## Cd3Se2Te (P3m1)
optPBE-vdW results
remark: without LO-TO splitting
top zone-centre optical mode: 178 1/cm

## hafnium palladium phosphide (HfPd2P2) (P-3m1)
HSE06 results
remark: without LO-TO splitting
top zone-centre optical mode: 321 1/cm

## Sc2OSeF2 (R-3m)
HSE06 results
remark: without LO-TO splitting
top zone-centre optical mode: 635 1/cm

## Zr-Ru-Pd compound Zr4RuPd (P4/mmm)
PBEsol results
remark: without LO-TO splitting
top zone-centre optical mode: 234 1/cm

## anatase hafnium oxide, at 3 GPa
PBEsol results
remark: without LO-TO splitting
top zone-centre optical mode: 675 1/cm
experiment: HfO2 (P21/c) at ambient pressure: highest zone-centre phonon 773 cm⁻¹ (Raman scattering)

## Mg5Y (Cmmm), +3.6% shear strain between [001] and [100]
MEAM (force field) results
remark: without LO-TO splitting
top zone-centre optical mode: 231 1/cm

## AlGaF6 (R-3)
HSE06 results
remark: without LO-TO splitting
top zone-centre optical mode: 694 1/cm

## Zr-Ru-Cu compound Zr4RuCu (Cmmm), +1% biaxial strain in the (100) plane, other dimensions held
PBEsol results
remark: without LO-TO splitting
top zone-centre optical mode: 220 1/cm